## La4Ti3O12 (R-3), +2.25% biaxial strain in the (0001) plane
GGA-PBEsol results
volume: 12.4 Å³ per atom
measured: unstrained La4Ti3O12 (R-3): volume 12.33 Å³/atom (diffraction)

## rhombohedral Y₃Sc₅N₈ (R-3m)
PET-MAD-S 1.6 (machine-learned potential) results
volume: 12.5 Å³ per atom

## monoclinic Al₂Ga₃InAs₆ (Cm)
GGA-PBEsol results
volume: 23.6 Å³ per atom

## tetragonal Mo₁₀ScLa (I4/mmm)
HSE results
volume: 16.8 Å³ per atom

## tetragonal YBaF₅ (P4/mmm), biaxial ε∥ = -1.5%, (001) plane
GGA-PBEsol results
volume: 13.6 Å³ per atom

## orthorhombic Rb₄CsICl₄ (Imm2)
HSE results
volume: 41.3 Å³ per atom

## InAlP2 (P3m1), at 1 GPa
GFN1-xTB (tight binding) results
volume: 23.5 Å³ per atom

## B1 sodium bromide, at p = 1.5 GPa
r²SCAN results
volume: 24.4 Å³ per atom
measured: NaBr (Fm-3m) at ambient pressure: volume 26.64 Å³/atom (diffraction)

## orthorhombic BiMg₄SbAs₂O₁₂ (Amm2)
MACE-MPA-0 (machine-learned potential) results
volume: 13.6 Å³ per atom

## trigonal SnInAgMg (P3m1)
PET-MAD-S 1.6 (machine-learned potential) results
volume: 24.5 Å³ per atom

## Cd5S4Se (R3m)
r²SCAN results
volume: 26.1 Å³ per atom

## rhombohedral GaInPAs (R3m)
CHGNet 0.3.0 (machine-learned potential) results
volume: 24.8 Å³ per atom

## rhombohedral Hg₂Be₂Se₃Te (R3m)
PET-MAD-S 1.6 (machine-learned potential) results
volume: 24.4 Å³ per atom

## rhombohedral CuMnF₆ (R-3)
CHGNet 0.3.0 (machine-learned potential) results
remark: not the ground state
volume: 12.4 Å³ per atom

## rhombohedral H₄PbNCl₃ (R3)
GGA-PBEsol results
volume: 18.9 Å³ per atom

## cubic PtSi₂ (Fm-3m)
r²SCAN results
volume: 16.0 Å³ per atom